Benchmark for CuZrTiO5 (P212121)

### Volume
| source | value | notes |
|---|---|---|
| expt. | 11.01 Å³/atom | 295 K, diffraction |
| r²SCAN+U | 11.1 Å³/atom | calculated |
| DFT (r2SCAN) | 11.08 Å³/atom | calculated |
| r²SCAN+U+rVV10 | 10.99 Å³/atom | calculated |